Calculated properties

crystal & symmetry & system & observed & functional & remark & result \\
\hline
ScSi$_{2}$NbTe$_{8}$ & Cm, no. 8 & - & - & PET-OMAD-S (machine-learned potential) & - & G$_{Hill}$ 19.50 GPa; VRH Young's modulus 48.16 GPa; highest Γ-point phonon frequency of the simulation cell 340.3 cm-1; polycrystalline Poisson's ratio ν (Hill average) 0.235; polycrystalline longitudinal sound velocity 3.005 km/s; isotropic aggregate V$_{S}$ 1.768 km/s \\
Zn$_{2}$SSe & P-4m2, no. 115 & neutral zinc self-interstitial (Zn$_{\mathrm{i}}$), 32-atom cell, from the pure elements & - & GGA-PBE & - & formation energy 3.1 eV \\
AlGaO3 & R3c & neutral Ga-on-Al antisite, 40-atom cell & AlGaO3 (alloy, R-3c): band gap 6.45 eV (film, XPS energy-loss onset) & r²SCAN & - & calculated maximum gap around the Fermi energy 4.747 eV; calculated E$_{LUMO}$ − E$_{HOMO}$ 4.747 eV \\
Mg2Zn2Si4P5N3 & P1 & - & - & r²SCAN & doubtful: it includes the strain energy of another functional's geometry & E$_{f}$ -0.6 eV/atom \\
CuTaS3 & Pnma & Nb substituting for Ta, 1 in 8 & - & MACE-MPA-0+D3(BJ) (machine-learned potential) & - & substitution energy E$_{sub}$ 0.3 eV \\
L12 ScAl3 & Pm-3m & Ti substituting for Sc, 6.25% Ti & - & r²SCAN & - & cell parameter a 4.078 angstrom; mean dopant-site bond length (CN = 12) 2.847 angstrom; per-atom volume change ΔV/V$_{0}$ -0.615 % \\
CaCO & I4mm, no. 107 & (100) facet, 3.6 Å film & - & GGA-PBE & - & work function φ 3.0 eV \\
arsenic(III) selenide & - & neutral selenium-on-arsenic antisite (Se$_{\mathrm{As}}$) in a sheet, 30-atom cell & - & HSE06@PBE & - & calculated E$_{LUMO}$ − E$_{HOMO}$ 1.137 eV; net spin magnetization integrated over the cell 1 μB; maximum local spin moment 0.196 μB \\
Ga$_{3}$AlN$_{2}$P$_{2}$ & Cm, no. 8 & oxygen atom occupying a nitrogen lattice site (O$_{\mathrm{N}}$) (next to 4 Ga), 1 in 8 & - & MACE-MPA-0 (machine-learned potential) & - & substitution energy E$_{sub}$ -2.5 eV \\
C14 Be$_{2}$Fe & - & (10-10) facet, 7.2 Å film & - & GGA-PBEsol & - & DOS within ~0.2 eV of E$_{F}$ 0.463 states/eV per atom; spin polarisation of the electronic states near the Fermi level -14.60 %; maximum local spin moment 2.322 μB \\
TiMoAl$_{4}$ & C2/m, no. 12 & (001) facet, 6.0 Å film & - & PET-OMAD-S (machine-learned potential) & - & surface energy γ 1.8 J/m2 \\
In$_{3}$Ga$_{2}$AlAs$_{6}$ & P3m1, no. 156 & neutral indium-site vacancy (V$_{\mathrm{In}}$) (site 3 of 3), 36-atom cell & - & GGA-PBE & - & calculated E$_{LUMO}$ − E$_{HOMO}$ 0.000 eV \\
GeSb$_{2}$STe$_{3}$ & R3m, no. 160 & neutral sulfur-site vacancy (V$_{\mathrm{S}}$), 28-atom cell & - & r²SCAN & - & calculated E$_{LUMO}$ − E$_{HOMO}$ 0.000 eV \\
LiGaVS$_{4}$ & Imma, no. 74 & - & - & MACE-MPA-0 (machine-learned potential) & - & E$_{f}$ -0.8 eV/atom \\
Ba$_{2}$IrO$_{4}$ & I4/mmm, no. 139 & neutral oxygen self-interstitial (O$_{\mathrm{i}}$), 35-atom cell & - & GGA-PBE & - & DOS within ~0.4 eV of E$_{F}$ 0.595 states/eV per atom \\
SnGe$_{3}$O$_{8}$ & C2/m, no. 12 & - & - & r²SCAN & - & mean nearest-neighbour (NN) distance of germanium for a coordination number of 6 1.905 angstrom \\
gallium(III) antimonide-I & - & - & - & DFT-LDA & - & V/N 28 Å3/atom \\
MnFeO3 & R3c & - & - & DFT-LDA & not the ground state; doubtful: it includes the strain energy of another functional's geometry & E$_{f}$ -1.7 eV/atom \\
rutile vanadium(IV) oxide & P4$_{2}$/mnm, no. 136 & (001) facet, 5.6 Å film & - & r²SCAN & - & mean nearest-neighbour distance 1.777 angstrom; vertical distance between the film's topmost and bottommost nuclei 4.406 angstrom; shortest nearest-neighbor distance 1.753 angstrom \\
orthorhombic dinickel silicide & - & neutral nickel-on-silicon antisite (Ni$_{\mathrm{Si}}$), 24-atom cell, Ni-rich & - & vdW-DF-cx & doubtful: it includes the strain energy of another functional's geometry & formation energy 0.0 eV \\
NaMnSb & P4/nmm & neutral Mn vacancy, 24-atom cell & - & GGA-PBEsol & - & net spin magnetization integrated over the cell 3.011 μB; maximum local spin moment 3.588 μB \\
Ti$_{2}$NbTa$_{2}$C$_{5}$ & R3m, no. 160 & tungsten atom occupying a titanium lattice site (W$_{\mathrm{Ti}}$) (site 1 of 2), 16.7% W & - & GGA-PBEsol & - & DOS within ~0.4 eV of E$_{F}$ 0.313 states/eV per atom \\
W$_{4}$S$_{3}$Se$_{2}$Te$_{3}$ & Pm, no. 6 & - & - & rev-vdW-DF2 & - & E$_{f}$ -0.4 eV/atom \\
TiSn$_{2}$Se$_{6}$ & R-3, no. 148 & - & - & PBE+D3(BJ) & - & cell parameter a 6.586 angstrom; c 17.23 angstrom \\
low cristobalite (silicon dioxide) & - & - & volume 14.36 Å³/atom (301 K, diffraction) & GGA-PBEsol & doubtful & V/N 15 Å3/atom \\
WTaTe$_{4}$ & P-6m2, no. 187 & iron atom occupying a tantalum lattice site (Fe$_{\mathrm{Ta}}$), 1 in 4 & - & DFT-LDA & doubtful & DOS within ~0.4 eV of E$_{F}$ 0.233 states/eV per atom \\
InS & P63/mmc & - & InS (Pnnm): volume 23.29 Å³/atom (diffraction) & PET-OMAD-S+D3(BJ) (machine-learned potential) & - & V/N 25 Å3/atom \\
ZnSnPAs & R3m, no. 160 & - & - & GGA-PBE & - & V/N 25 Å3/atom \\
Sn$_{3}$Ge$_{4}$Si$_{3}$ & Cm, no. 8 & - & - & r²SCAN & - & cell parameter a 13.71 angstrom; lattice constant b 4.162 angstrom; c 10.14 angstrom \\
InGa$_{5}$PSb$_{5}$ & Pmm2, no. 25 & - & - & GGA-PBEsol & - & E$_{f}$ -0.1 eV/atom \\
CoNi$_{2}$Si$_{6}$ & Immm, no. 71 & (100) facet, 7.6 Å film & - & r²SCAN & - & work function φ 5.0 eV \\
W2MoSi6 & C222 & (001) surface, 19.9 Å film & - & GGA-PBE & - & mean nearest-neighbour distance 2.530 angstrom; vertical distance between the film's topmost and bottommost nuclei 17.83 angstrom; shortest nearest-neighbor distance 2.442 angstrom \\